KAuSe (Cmcm) was studied in r2SCAN, where its hole conductivity effective mass (directional harmonic mean) equals 0.810 mₑ.
Within PBEsol, CrGe<sub>2</sub> (P6<sub>2</sub>22) is found to have an elastic stiffness constant C<sub>33</sub> of 339.8 GPa, an elastic stiffness constant C<sub>44</sub> of 110.8 GPa, a Poisson's ratio (Voigt–Reuss–Hill average) of 0.225, a polycrystalline longitudinal elastic wave velocity v<sub>l</sub> of 6.166 km s⁻¹, a transverse wave speed c<sub>T</sub> in a polycrystalline solid of 3.675 km s⁻¹ and an elastic-constant Debye temperature T<sub>D</sub> of 509.0 K.
Within PBEsol, WCo<sub>2</sub>GeSi<sub>2</sub> (P4mm) (remark: doubtful: the cell is unstable against strain in DFT) is found to have an elastic stiffness constant C<sub>11</sub> of 206.0 GPa, an elastic stiffness constant C<sub>12</sub> of 270.9 GPa, an elastic stiffness constant C<sub>13</sub> of 186.8 GPa, an elastic stiffness constant C<sub>33</sub> of 283.2 GPa and an elastic stiffness constant C<sub>44</sub> of 55.22 GPa.
TiSi<sub>3</sub>C<sub>4</sub> (P-4m2) was studied in PBEsol (remark: doubtful), where its static dielectric constant ε<sub>0</sub> equals 14.7.
ZnAl<sub>2</sub>Te<sub>4</sub> (Fd-3m) was studied in LDA, where its formation energy from the elements equals -0.39 eV/atom.
Within HSE06, ScZr<sub>2</sub>MgN (P4/mmm) (+2.4% biaxial strain in the (001) plane) is found to have a computed electronic band gap of 0.00 eV.
Within mBEEF, K<sub>4</sub>CaSnSe<sub>2</sub>Te<sub>2</sub> (Pm) is found to have a CBM effective mass of 0.84 mₑ.
r-BS (R-3m) was studied in r2SCAN+D3(BJ), where its lattice constant a equals 3.043 Å, its c lattice constant equals 20.23 Å, its D<sub>calc</sub> equals 2.632 g/cm³ and its mean nearest-neighbour distance equals 1.820 Å. As measured, it has a = 3.059, c = 20.371 Å (rhombohedral r-BS, hexagonal setting, powder X-ray diffraction).
Within rev-vdW-DF2, CS<sub>2</sub> (Cmce) (at 6 GPa) is found to have a lowest ω<sub>opt</sub>(Γ) (< 0 if imaginary) of 84.80 cm-1.
Ir<sub>6</sub>Zn<sub>3</sub>AlGa<sub>2</sub> (Immm) was studied in PBEsol, where its density of states within about 0.4 eV of the Fermi energy equals 0.307 states/eV per atom, its Hill shear modulus equals 112.5 GPa, its Young's modulus (Voigt–Reuss–Hill average) equals 292.9 GPa, its maximum zone-centre phonon frequency ω<sub>max</sub> of the modelled cell equals 322.2 cm-1, its Ir<sub>2</sub>ZnGa–Ir<sub>2</sub>ZnAl mixing energy (Fm-3m endmembers as reference) equals -1.803 meV/atom and its Poisson's ratio (Voigt–Reuss–Hill average) equals 0.302.
CdAlF<sub>6</sub> (R-3m) (on the lattice of CdTlF6) was studied in PBEsol, where its density of states within about 0.2 eV of the Fermi energy equals 1.794 states/eV per atom.
Ta<sub>2</sub>Al<sub>3</sub>Co<sub>3</sub> (C222) was studied in PET-OMat-S (machine-learned potential), where its cell volume per atom equals 14.0 Å³ per atom.
Within PBEsol, Co4GaAlSn2 (Pmmm) is found to have a lattice constant a of 3.014 Å, a length of lattice vector b of 4.180 Å, a c lattice constant of 8.362 Å, a D<sub>calc</sub> of 8.982 g/cm³ and a mean nearest-neighbour distance of 2.570 Å.
Within BEEF-vdW, TiAgNiAl (F-43m) is found to have a cell volume per atom of 15.0 Å³ per atom.
ZrPdGe (P-62m) was studied in AM05, where its formation energy from the elements equals -0.95 eV/atom.
Within vdW-DF, LaAuSn (P63mc) (-2% biaxial strain in the (0001) plane) is found to have a strain energy E<sub>s</sub> of 9.290 meV/atom and a mean biaxial stress (tension positive) of -2.485 GPa.
Within r2SCAN, β-BeO (+2.4% biaxial strain in the (001) plane) is found to have a cell volume per atom of 7.4 Å³ per atom. Measurements on unstrained BeO (P42/mnm) find a volume of 6.97 Å³/atom (diffraction).
Within r2SCAN, Pb<sub>3</sub>CdSe<sub>2</sub>Te<sub>2</sub> (R3m) (remark: without LO-TO splitting) is found to have a highest-frequency Γ mode without LO–TO splitting of 174 cm-1.
Within LDA, In<sub>4</sub>PAs<sub>3</sub> (Amm2) is found to have a formation energy from the elements of -0.21 eV/atom.
Within HSE06, LiZn<sub>2</sub>AlS<sub>4</sub> (I-42m) is found to have a computed electronic band gap of 4.12 eV.
Within PBEsol, HfZrIr<sub>2</sub>As<sub>2</sub> (P-4m2) is found to have a Hill shear modulus of 63.56 GPa, a Young's modulus (Voigt–Reuss–Hill average) of 169.8 GPa, an elastic stiffness constant C<sub>11</sub> of 262.4 GPa, an elastic stiffness constant C<sub>12</sub> of 117.1 GPa, an elastic stiffness constant C<sub>13</sub> of 137.8 GPa and an elastic stiffness constant C<sub>33</sub> of 242.1 GPa.
Zn3S2Se (I-4m2) (-1.5% biaxial strain in the (100) plane) was studied in Stillinger-Weber (force field), where its strain energy E<sub>s</sub> equals 3.784 meV/atom and its mean biaxial stress (tension positive) equals -1.996 GPa.
PdCu2Sn2 (P-6m2) was studied in r2SCAN+rVV10, where its cell volume per atom equals 17.7 Å³ per atom.
Ta<sub>4</sub>W (R-3m) (-1.5% uniaxial strain along [11-20]) was studied in MACE-MPA-0 (machine-learned potential), where its strain energy E<sub>s</sub> equals 1.951 meV/atom and its axial stress under uniaxial loading (tensile positive) equals -2.345 GPa.
Within PBEsol, SrCa<sub>3</sub>Te<sub>3</sub>S (Amm2) is found to have a cell volume per atom of 30.0 Å³ per atom.
Within PBEsol, V<sub>2</sub>In (I4/mmm) is found to have an elastic-constant Debye temperature T<sub>D</sub> of 454.3 K.
CsScSe2 (C2/c) was studied in r2SCAN, where its CBM effective mass equals 1.54 mₑ.
AgInSeTe (Cc) was studied in HSE06, where its computed electronic band gap equals 0.93 eV.
Within r2SCAN, Ca<sub>3</sub>YLu<sub>2</sub>Ir<sub>6</sub> (Cmmm) is found to have a D<sub>calc</sub> of 12.31 g/cm³, a mean nearest-neighbour distance of 2.880 Å, a lattice constant a of 4.776 Å, a length of lattice vector b of 14.34 Å, a c lattice constant of 6.747 Å and an average Ir-site bond length (14 nearest neighbors) of 3.119 Å.
TiAu<sub>5</sub> (Cmmm) was studied in AM05, where its net magnetic moment μ equals 0.10 μB per atom.
Within HSE06+D3, Sc<sub>2</sub>H<sub>2</sub>FBr<sub>3</sub> (P3m1) is found to have a cell volume per atom of 17.3 Å³ per atom.
V2B3 (Cmcm) (+3% uniaxial strain along [100], other dimensions held) was studied in r2SCAN (remark: without LO-TO splitting), where its highest-frequency Γ mode without LO–TO splitting equals 922 cm-1.